First-principles data

At the PBEsol level, AgInSi (I4mm) shows a volume of 19 Å³ per atom. According to PBEsol, Pd4GeSi (P-6m2) has a volume of 14 Å³ per atom. According to MACE-MPA-0 (machine-learned potential), calcium zinc oxide (Ca3ZnO4) (Imm2, orthorhombic) has a volume of 16 Å³ per atom. At the PET-OMat-S (machine-learned potential) level, zirconium tantalum titanium silicide (Zr2TaTiSi4) (Pm, monoclinic) (+3% uniaxial strain along [100]) shows a volume of 17 Å³ per atom. According to PBE, copper thallium telluride (Cu2TlTe2) (I4/mmm, tetragonal) has a volume of 25 Å³ per atom. According to PET-OMat-S (machine-learned potential), AlTaO4 (Cmc21) (at 6 GPa) has a volume of 12 Å³ per atom. When AlTaO4 (C2/m) at ambient pressure is measured, the volume is 11.73 Å³/atom (diffraction). At the PBEsol level, rock-salt ScS (Fm-3m, cubic) (+0.75% biaxial strain in the (110) plane) shows a volume of 17 Å³ per atom. In experiments on unstrained ScS (Fm-3m), the volume is 17.23 Å³/atom (diffraction). According to r2SCAN, HfZr2MoC2N2 (Cm, monoclinic) (+2.25% biaxial strain in the (001) plane) has a volume of 13 Å³ per atom.